DFT results

| compound | symmetry | case | theory | result | expt. |
|---|---|---|---|---|---|
| beta-NaFeO2 | - | - | PBE0 | energy of formation -1.81 eV/atom | formation enthalpy -698.3 kJ/mol (orthorhombic, 298 K) |
| orthorhombic CsGaTeS | Immm, #71 | - | DFT (r2SCAN) | density 4.04 g/cm³; energy above competing phases 27 meV/atom; cohesive energy 3.24 eV/atom | - |
| monoclinic MnCrS2 | C2/m, #12 | - | hybrid DFT (HSE06) | calculated band gap 1.67 eV | - |
| trigonal Ni2P2O7 | P-31m, #162 | - | r²SCAN+rVV10 | volume 11.6 Å³/atom | Ni2P2O7 (P21/c): volume 10.42 Å³/atom (diffraction) |
| hexagonal CsRuO3 | P-6m2, #187 | - | r²SCAN+rVV10 | net moment 0.00 μB/atom | - |
| rhombohedral Li2MoN2 | R3m, #160 | - | hybrid DFT (HSE06) | calculated least direct gap 2.58 eV | - |
| orthorhombic KAu2In | Cmcm, #63 | - | DFT (r2SCAN) | volume 24.7 Å³/atom | - |
| Ir2MoO6 | P312 | - | DFT (r2SCAN) | density 10.01 g/cm³; energy above competing phases 72 meV/atom; cohesive energy 5.43 eV/atom | - |
| tetragonal Tl2SrSnTe4 | I-42m, #121 | - | hybrid DFT (HSE06) | calculated least direct gap 1.23 eV; density 6.58 g/cm³ | - |
| cubic ZnIn2S4 | Fd-3m | - | HSE06+D3 | net moment 0.00 μB/atom | - |
| simple cubic BaBiO3 | - | - | DFT (r2SCAN) | energy of formation -1.97 eV/atom | - |
| Li2C8(CO3) | P-6 | - | r²SCAN+rVV10 | density 2.11 g/cm³; energy above competing phases 39 meV/atom; cohesive energy 6.64 eV/atom; states at Fermi level 0.00 per eV per atom | - |
| hexagonal NaZnN | P-6m2, #187 | - | DFT (r2SCAN) | density 4.13 g/cm³; energy above competing phases 37 meV/atom; cohesive energy 2.54 eV/atom; states at Fermi level 0.01 per eV per atom | - |
| Rb2LiLuF6 | R-3m | - | hybrid DFT (HSE06) | net moment 0.00 μB/atom | - |
| AgFeO3 | P4/mbm | - | DFT (r2SCAN) | density 6.84 g/cm³; energy above competing phases 146 meV/atom; cohesive energy 4.00 eV/atom; states at Fermi level 0.26 per eV per atom | - |
| orthorhombic LiNi3O4 | Immm, #71 | - | r²SCAN+U | volume 8.8 Å³/atom | - |
| orthorhombic Co8H3 | Pbam, #55 | - | DFT (r2SCAN) | largest atomic moment 1.85 μB; magnetisation 1.73 T; size of the spin polarisation at Fermi level 70 %; lead of parallel spins over the best other order 131 meV per magnetic atom | - |
| tetragonal Na3ZnH5 | I4/mcm, #140 | - | DFT (r2SCAN) | density 2.10 g/cm³; energy above competing phases 8 meV/atom; cohesive energy 2.06 eV/atom | - |
| rhombohedral LaLuO3 | R3c, #161 | - | DFT (r2SCAN) | net moment 0.00 μB/atom | - |
| lithium niobate-type MgTiO3 | - | - | hybrid DFT (HSE06) | calculated band gap 5.11 eV | MgTiO3 (R-3): band gap 3.7 eV (298 K) |
| rhombohedral Pb2FeTaO6 | R3, #146 | - | DFT (r2SCAN) | density 9.54 g/cm³; energy above competing phases 44 meV/atom; cohesive energy 5.55 eV/atom | - |
| VSi2O6 | P42/mnm | - | DFT-PBE | volume 8.7 Å³/atom | - |
| MnCr2O5 | C2/c | - | r²SCAN+U | calculated least direct gap 0.79 eV | - |
| trigonal ZnMoO4 | P3121, #152 | - | r²SCAN+D4 | net moment 0.00 μB/atom | - |
| hexagonal UPdP | P63/mmc, #194 | - | DFT-PBE | energy of formation -0.71 eV/atom | - |
| rhombohedral Pa3UN6 | R3, #146 | - | DFT-PBE | volume 15.4 Å³/atom | - |
| orthorhombic Zn2SnON2 | Cmc21, #36 | - | DFT (r2SCAN) | energy of formation -0.60 eV/atom | - |
| ReNF | Pca21 | no spin | DFT (r2SCAN) | volume 11.4 Å³/atom | - |
| tetragonal K2V4O9 | I-4, #82 | - | r²SCAN+U | energy of formation -2.36 eV/atom | - |
| hexagonal Os7Si3B5 | P-62m, #189 | - | DFT (r2SCAN) | density 14.58 g/cm³; energy above competing phases 333 meV/atom; cohesive energy 6.78 eV/atom; states at Fermi level 0.30 per eV per atom | - |
| hexagonal InNbS2 | P-6m2, #187 | - | hybrid DFT (HSE06) | calculated band gap 0.00 eV | - |
| tetragonal La3Mn2Si2H5 | I4/mmm, #139 | - | DFT (r2SCAN) | calculated band gap 0.00 eV | - |